Simulation summary

β-Sn3N4 [P63/m] by DFT (PBE) (remark: doubtful: it includes the strain energy of another functional's geometry) -> formation energy 0.49 eV/atom
ZnMg5S6 [P4/mmm, tetragonal] by PBE+D3 -> formation energy -1.52 eV/atom
PtRuGeSi [Pmn2_1, orthorhombic] by DFT (PBEsol) -> formation energy -0.57 eV/atom
Al2BiLaO6 [P4/nbm, tetragonal] by LAK (remark: doubtful: it includes the strain energy of another functional's geometry) -> formation energy -2.96 eV/atom
HgCoZr4 [I422, tetragonal] by DFT (PBE) -> formation energy -0.09 eV/atom
NbTaV2Se8 [C2/m, monoclinic] by revPBE (remark: doubtful: it includes the strain energy of another functional's geometry) -> formation energy -0.48 eV/atom
SnSi2C3 [I-4m2, tetragonal] by PET-OMat-S (machine-learned potential) -> formation energy 0.17 eV/atom
K3Cl2Br [Immm, orthorhombic] by SCAN (remark: doubtful: it includes the strain energy of another functional's geometry) -> formation energy -2.18 eV/atom
RbNa3F4 [Imma, orthorhombic], Imma ordered phase, 50% dissimilar pairs by SevenNet-0 (machine-learned potential) -> formation energy -2.56 eV/atom
orthorhombic potassium niobium oxide, relaxed from orthorhombic Amm2 by DFT (PBEsol) -> formation energy -2.62 eV/atom [observed: formation enthalpy -1336 kJ/mol (orthorhombic perovskite, powder, 298 K, oxide melt solution calorimetry with thermochemical cycle)]
Nb2Mo2S3Se5 [P3m1] by PBE+D3(BJ) -> formation energy -0.87 eV/atom
Ni2PtFe [Cmmm, orthorhombic] by PET-OMat-S (machine-learned potential) -> formation energy -0.10 eV/atom
Zn4Mg3O7 [R3m, rhombohedral], R3m ordered phase, 43% dissimilar pairs by PBE+D3 -> formation energy -2.02 eV/atom
Mn3FeGe2O8 [Imma] by PBE+U -> formation energy -2.03 eV/atom
HfSSe [C2/m, monoclinic] by PBE+D3(BJ) -> formation energy -1.52 eV/atom
Sr3Sb4 [Fdd2, orthorhombic] by MACE-MPA-0 (machine-learned potential) -> formation energy -0.81 eV/atom